Computed values

r²SCAN run on kesterite copper zinc tin sulphide finished: phonon cut-off frequency ν_max = 358 cm⁻¹, frequency of the highest longitudinal optical (LO) mode at the Γ point = 358 cm⁻¹, mean vibrational frequency = 198 cm⁻¹, Debye temperature from the mean phonon frequency = 379 K, largest phonon band gap = 69 cm⁻¹, vibrational energy at 0 K = 36.8 meV atom⁻¹; vs measured: Debye temperature = 294 K (polycrystal, calorimetric, relaxation calorimetry)
r²SCAN+rVV10 run on monoclinic molybdenum(IV) telluride (remark: without LO-TO splitting) finished: highest phonon wavenumber at q = 0 (without LO–TO splitting) = 280 cm⁻¹; vs measured: MoTe2 (1T' monolayer, P21/m): highest zone-centre phonon = 271 cm⁻¹ (monolayer, Raman spectroscopy)